Simulation summary

Within DFT-PBEsol, SrZnCdF6 in #149 ((0001) plane strained biaxially by +1%) is found to have a calculated smallest valence-to-conduction band gap at the same k-point of 4.287 eV.
AlSiP in R3m (+2.25% biaxial strain in the (11-20) plane, other dimensions held) was studied in DFT-r2SCAN, where its calculated smallest valence-to-conduction band gap at the same k-point equals 2.085 eV.
Experiment gives BN (hexagonal (h-BN), P63/mmc) a smallest direct gap of 6.45 eV (film, doped, 300 K, photocurrent excitation spectroscopy). zinc-blende BN ((110) plane strained biaxially by +0.8%) was studied in mBJ, where its calculated smallest valence-to-conduction band gap at the same k-point equals 10.06 eV.
Experimentally, Ga2AlN3 (alloy, P63mc) has a band gap of 4.09 eV (film, photoluminescence peak). Within DD-r²SCANH, Ga2AlN3 in #156 (+3% uniaxial deformation along [0001], cell otherwise fixed) is found to have a calculated smallest valence-to-conduction band gap at the same k-point of 3.773 eV.
Within DFT-HSE06, KNa2Au3SbP in #160 is found to have a calculated smallest valence-to-conduction band gap at the same k-point of 1.002 eV.
Within DD-r²SCANH, ordered Ga0.5Al0.5N in #160 (P = 6 GPa) is found to have a calculated smallest valence-to-conduction band gap at the same k-point of 4.872 eV.
Cs3PS4 in #217 was studied in DFT-PBEsol, where its calculated smallest valence-to-conduction band gap at the same k-point equals 2.700 eV.
Within DFT-HSE06, InAlBSb3 in Pmn21 is found to have a calculated smallest valence-to-conduction band gap at the same k-point of 0.711 eV and a hole effective mass (harmonic mean over directions) of 0.124 m₀.